First-principles data

With DFT (PBEsol), we obtain for CsBr (space group Pm-3m) (on the lattice of TlBr) a bulk modulus of 51 GPa. As measured, unstrained CsBr (phase not stated) has a bulk modulus of 15.8 GPa (298 K, adiabatic, from single-crystal elastic constants, ultrasonic).
Calculations on CsCdF3 (space group Pm-3m) (on the lattice of CsPbF3) with DFT (LDA) yield a lowest optical phonon at the zone centre (negative if imaginary) of 25.32 cm⁻¹.
With DFT (PBEsol), we obtain for ZrS2 (space group Fd-3m) (remark: without LO-TO splitting) a highest zone-center phonon frequency of 328 cm-1. In the lab, ZrS2 (P-3m1) shows a highest zone-centre phonon of 335 cm⁻¹ (Raman at room temperature).
Calculations on B2 CoFe (space group Pm-3m) (-2.4% biaxial strain in the (001) plane) with MEAM (force field) yield an energy relative to the unstrained cell of 5.482 meV/atom and a mean in-plane stress, positive in tension of -2.823 GPa.
With PBE+D3(BJ), we obtain for WSSe (space group P-6m2) a formation energy of -0.8 eV/atom.
Calculations on ordered LiTa0.5Nb0.5O3 (space group Pmm2) with CHGNet 0.3.0 (machine-learned potential) yield a volume of 13 Å³/atom.
With DFT (PBE), we obtain for CoNi2GeAl2 (space group P4mm) (+2.4% uniaxial strain along [110]) a mean transverse strain of -0.754 %.
Calculations on a two-dimensional (2D) nanosheet of PbBi2Se4 (+1% uniaxial strain in its plane, at right angles to a shortest lattice vector) with DFT (r2SCAN) yield an ionization energy of 6.2 eV.